{"formula": "cubic Co-Hf-Ga compound Co2HfGa", "sg": "Fm-3m, No. 225", "xc": "r2SCAN", "magnetic moment [μB per atom]": 0.00, "experiment": "saturation moment per atom 0.15 μB"}
{"formula": "ZrFe4As2", "sg": "Pnnm", "xc": "r2SCAN", "magnetic moment [μB per atom]": 1.40}